First-principles data

ordered Hf0.25Ti0.75O2 (space group P2, #3), -1% [001] uniaxial strain | GGA-PBEsol | lattice constant a: 4.660 Å | lattice constant b: 5.560 Å | lattice constant c: 4.911 Å | density: 5.874 g/cm³ | mean distance to the nearest neighbour: 1.888 Å | shortest distance from O to its first shell of neighbours: 1.857 Å
LiNbSO (space group Pmm2, #25) | GGA-PBE | lattice constant a: 3.214 Å | lattice constant b: 3.716 Å | lattice constant c: 5.152 Å | density: 3.992 g/cm³ | mean distance to the nearest neighbour: 2.080 Å | shortest distance from S to its first shell of neighbours: 2.392 Å
Mn2Fe2PdNi3 (space group P4mm, #99), +0.75% [001] uniaxial strain | GGA-PBEsol | lattice constant a: 2.624 Å | lattice constant c: 13.82 Å | density: 8.795 g/cm³ | mean distance to the nearest neighbour: 2.501 Å | shortest distance from Fe to its first shell of neighbours: 2.470 Å | longest distance from Fe to its first shell of neighbours: 2.644 Å
SnSi2Ge3 (space group P3m1), -1% uniaxial strain along [0001] | GGA-PBEsol | lattice constant a: 4.063 Å | lattice constant c: 9.869 Å | density: 4.623 g/cm³ | mean distance to the nearest neighbour: 2.428 Å | shortest distance from Sn to its first shell of neighbours: 2.551 Å | longest distance from Sn to its first shell of neighbours: 2.622 Å
CdSnPSb (space group R3m, #160) | GGA-PBEsol | lattice constant a: 4.359 Å | lattice constant c: 21.47 Å | density: 5.415 g/cm³ | mean distance to the nearest neighbour: 2.586 Å
HfMoCl6 (space group P312, #149), under an applied pressure of 3 GPa | PBE+D3(BJ) | lattice constant a: 5.772 Å | lattice constant c: 5.733 Å | density: 4.890 g/cm³ | mean distance to the nearest neighbour: 2.440 Å | mean distance from the Mo site to its 6 nearest neighbours: 2.438 Å
ordered GaTe0.5Se0.5 (space group R3m, #160), ε_biax = -2% in the (0001) plane | PBE+D3(BJ) | lattice constant a: 3.859 Å | lattice constant c: 24.61 Å | density: 5.429 g/cm³ | mean distance to the nearest neighbour: 2.500 Å | shortest distance from Te to its first shell of neighbours: 2.619 Å | longest distance from Te to its first shell of neighbours: 2.619 Å
ScTaO2 (space group Pnnm, #58), ε_biax = +1% in the (100) plane | GGA-PBEsol | lattice constant a: 4.916 Å | lattice constant b: 6.149 Å | lattice constant c: 2.859 Å | density: 9.912 g/cm³ | mean distance to the nearest neighbour: 2.251 Å | shortest distance from O to its first shell of neighbours: 2.251 Å
Y3VO6 (space group Cmc2_1, #36) | PBE+U | lattice constant a: 8.903 Å | lattice constant b: 11.16 Å | lattice constant c: 5.511 Å
NaCl-type LuBi, -0.8% [111] uniaxial strain | GGA-PBEsol | lattice constant a: 6.127 Å | density: 11.09 g/cm³ | mean distance to the nearest neighbour: 3.063 Å | shortest distance from Bi to its first shell of neighbours: 3.063 Å | longest distance from Bi to its first shell of neighbours: 3.063 Å | mean transverse strain: 0.270 %; vs experimental value: unstrained LuBi (Fm-3m): a = 6.16 Å
Hf2ZrTiSi4 (space group Pm, #6), ε_biax = +4.5% in the (001) plane | r2SCAN meta-GGA | lattice constant a: 5.433 Å | lattice constant b: 3.908 Å | lattice constant c: 6.592 Å | density: 7.217 g/cm³ | mean distance to the nearest neighbour: 2.618 Å | shortest distance from Ti to its first shell of neighbours: 2.656 Å
MnP-type NiSi (space group Pnma) | r2SCAN meta-GGA | lattice constant a: 5.130 Å | lattice constant b: 3.329 Å | lattice constant c: 5.573 Å | density: 6.057 g/cm³ | mean distance to the nearest neighbour: 2.264 Å | shortest distance from Si to its first shell of neighbours: 2.264 Å; vs experimental value: a = 5.18, b = 3.34, c = 5.62 Å (diffraction, on the paper's own axes), density 5.86 g/cm³ (B31 (MnP type))
Ti4N4Cl3Br, nanosheet | GGA-PBEsol | lattice constant a: 6.515 Å | lattice constant b: 7.839 Å | mean distance to the nearest neighbour: 2.147 Å | height between the outermost atoms: 5.323 Å
BeCd2HgTe4 (space group Pmm2, #25) | GGA-PBEsol | lattice constant a: 4.413 Å | lattice constant b: 8.836 Å | lattice constant c: 6.325 Å | density: 6.362 g/cm³ | mean distance to the nearest neighbour: 2.628 Å
ScLuTa2O8 (space group P2, #3), +1.5% [001] uniaxial strain | GGA-PBE | lattice constant a: 4.906 Å | lattice constant b: 5.776 Å | lattice constant c: 5.294 Å | density: 7.865 g/cm³ | mean distance to the nearest neighbour: 1.983 Å | shortest distance from O to its first shell of neighbours: 1.906 Å
InGa2Al2Sb5 (space group Imm2), -2% biaxial strain in the (100) plane | GGA-PBEsol | lattice constant a: 4.459 Å | lattice constant b: 4.313 Å | lattice constant c: 30.41 Å | density: 5.206 g/cm³ | mean distance to the nearest neighbour: 2.648 Å | shortest distance from Sb to its first shell of neighbours: 2.631 Å
wurtzite GaN, ε_biax = +3.6% in the (0001) plane | GGA-PBE | lattice constant a: 3.335 Å | lattice constant c: 5.163 Å | density: 5.592 g/cm³ | mean distance to the nearest neighbour: 1.982 Å | shortest distance from Ga to its first shell of neighbours: 1.982 Å | longest distance from Ga to its first shell of neighbours: 2.017 Å; vs experimental value: unstrained GaN (hexagonal, P63mc): a = 3.18, c = 5.166 Å; unstrained GaN (wurtzite, P63mc): density 6.1 g/cm³ (300 K)
ordered Hf0.5Zr0.5O2 (space group P-4m2, #115), -1% [001] uniaxial strain | GGA-PBEsol | lattice constant a: 3.573 Å | lattice constant c: 5.103 Å | density: 8.506 g/cm³ | mean distance to the nearest neighbour: 2.071 Å | shortest distance from O to its first shell of neighbours: 2.066 Å | longest distance from O to its first shell of neighbours: 2.077 Å
WMoGeSi3 (space group Amm2), +0.5% biaxial strain in the (100) plane | GGA-PBEsol | lattice constant a: 4.554 Å | lattice constant b: 4.584 Å | lattice constant c: 7.948 Å | density: 8.740 g/cm³ | mean distance to the nearest neighbour: 2.609 Å | shortest distance from Si to its first shell of neighbours: 2.589 Å
LaLuCO (space group R3m, #160) | GGA-PBEsol | lattice constant a: 3.552 Å | lattice constant c: 17.60 Å | density: 8.857 g/cm³ | mean distance to the nearest neighbour: 2.453 Å | shortest distance from C to its first shell of neighbours: 2.457 Å | longest distance from C to its first shell of neighbours: 2.532 Å
Si2CO6 (space group C222, #21) | GGA-PBE | lattice constant a: 4.918 Å | lattice constant b: 8.161 Å | lattice constant c: 5.276 Å | density: 2.575 g/cm³ | mean distance to the nearest neighbour: 1.486 Å
W2Mo2S3Te5 (space group Pm, #6) | r2SCAN+D3(BJ) | lattice constant a: 5.835 Å | lattice constant b: 3.389 Å | lattice constant c: 13.97 Å | density: 7.780 g/cm³ | mean distance to the nearest neighbour: 2.533 Å | β of the conventional cell: 92.06 °
ordered MoSe1.5Te0.5 (space group P3m1, #156), ε_biax = -1.5% in the (0001) plane | PBE+D3(BJ) | lattice constant a: 3.281 Å | lattice constant c: 13.05 Å | density: 7.595 g/cm³ | mean distance to the nearest neighbour: 2.553 Å | shortest distance from Mo to its first shell of neighbours: 2.518 Å | longest distance from Mo to its first shell of neighbours: 2.698 Å
hexagonal close-packed Ti | GGA-PBE | lattice constant a: 2.939 Å | lattice constant c: 4.650 Å | density: 4.569 g/cm³ | mean distance to the nearest neighbour: 2.878 Å | shortest distance from Ti to its first shell of neighbours: 2.878 Å | longest distance from Ti to its first shell of neighbours: 2.939 Å; vs experimental value: a = 2.95, c = 4.68 Å (hcp, 298 K), density 4.5 g/cm³ (wire)